We ran r2SCAN0 on Al3P2As in C222 and found that its calculated energy band gap is 2.87 eV.
When triclinic gallium trichloride in P-1 is calculated with DD-r2SCANH+SOC, the calculated energy band gap is 7.78 eV.
We ran GGA-PBEsol on orthorhombic titanium dioxide in Pna21 (+2% strain along the [010] axis, no transverse cell relaxation) and found that its calculated energy band gap is 3.23 eV. Measurements on unstrained TiO2 (phase not stated) find a band gap of 3.0 eV (bulk).
When NaCl-type tin monophosphide is calculated with M06-SX, the calculated energy band gap is 0.00 eV.
We ran PBEsol+D3(BJ) on wurtzite beryllium telluride (ε_biax = +1.5% in the (11-20) plane) and found that its calculated energy band gap is 2.79 eV. Experiment gives unstrained BeTe (F-43m) a band gap of 2.8 eV.
We ran HSE on tetragonal TlMgNaF4 in I4mm and found that its calculated energy band gap is 4.79 eV.
We ran HSE on stannite-type ZnCu2GeTe4 (+0.75% strain applied along the [100] axis) and found that its calculated energy band gap is 0.49 eV.
When Ba2HFI2 in P-4m2 is calculated with vdW-DF2, the calculated energy band gap is 3.76 eV.
When monoclinic GaCu2Ca2 in C2/m is calculated with GGA-PBEsol, the calculated energy band gap is 0.00 eV.
When Ag4TiS4 in I-42m is calculated with GGA-PBEsol, the calculated energy band gap is 1.20 eV.
When tetragonal ordered KBaAs0.5P0.5 in P-4m2 is calculated with GGA-PBEsol, the calculated energy band gap is 0.96 eV.
We ran HSE on orthorhombic ordered Ga0.5Al0.5P0.25As0.75 in Fmm2 and found that its calculated energy band gap is 2.00 eV.
We ran HISS+SOC on Zr3ZnN in Pm-3m (on the lattice of Ti3ZnN) and found that its calculated energy band gap is 0.00 eV.
When orthorhombic MgCaC3 in Pmn21 is calculated with r2SCAN0, the calculated energy band gap is 2.76 eV.
When Sr2MnZnO2Se2 in Cm is calculated with HSE, the calculated energy band gap is 2.77 eV.
When YPt6B2 in P6/mmm is calculated with optB86b-vdW, the calculated energy band gap is 0.00 eV.
We ran DFT-LDA on rhombohedral TaNa3SSe3 in R3m and found that its calculated energy band gap is 2.70 eV.
We ran HSE on tetragonal iron disilicide and found that its calculated energy band gap is 0.00 eV. As measured, FeSi2 (β, Cmce) has a band gap of 0.85 eV (direct, approximate).
When tetragonal Tl2MgSiTe4 in I-42m (-3% strain applied along the [100] axis) is calculated with HSE, the calculated energy band gap is 1.15 eV.
We ran GW (G0W0 from PBEsol) on orthorhombic ordered Al0.25In0.75O in Amm2 and found that its calculated energy band gap is 2.36 eV.
When rhombohedral boron arsenide in R-3m is calculated with B3PW91, the calculated energy band gap is 1.36 eV. Measurements on BAs (zincblende, F-43m) find a band gap of 1.83 eV (single crystal, UV-Vis transmission).
When triclinic ordered BeAs0.5P3.5 in P1 is calculated with evGW0@r2SCAN (remark: doubtful: the step to a band edge, which was taken from another method's bands, may not hold here), the calculated energy band gap is 0.47 eV.
We ran HSEsol+SOC on rhombohedral InSbGeTe4 in R3m (under biaxial strain of +2% in the (0001) plane, other dimensions fixed) and found that its calculated energy band gap is 0.45 eV.
When monoclinic NbSrSbO6 in Cm (constrained to the BaNbSbO6 lattice) is calculated with DD-r2SCANH, the calculated energy band gap is 5.82 eV.
When cubic PtNiTa6 in Pm-3 is calculated with HSE, the calculated energy band gap is 0.00 eV.
We ran HSE12s+SOC on tetragonal AgCoBa2C in P4/mmm (at 6 GPa) and found that its calculated energy band gap is 0.00 eV.
When rhombohedral ordered Mg0.4Cd0.6S in R-3m (ε_biax = -2% in the (10-10) plane) is calculated with r²SCAN, the calculated energy band gap is 1.54 eV.
We ran HSE on wurtzite ZnS in P63mc and found that its calculated energy band gap is 3.44 eV. As measured, it has a band gap of 3.91 eV (2H, 2 K, gap at Gamma).
When tetragonal Ru2NbV3 in P4/mmm is calculated with SG4, the calculated energy band gap is 0.00 eV.
We ran TASK on tetragonal CuNa2LiO2 in I4/mmm and found that its calculated energy band gap is 2.91 eV.
When cubic ZrNa2Br6 in Fm-3m is calculated with r2SCANh, the calculated energy band gap is 3.64 eV.
We ran GGA-PBEsol on Ti6Mn3TlSn2 in Cmmm and found that its calculated energy band gap is 0.00 eV.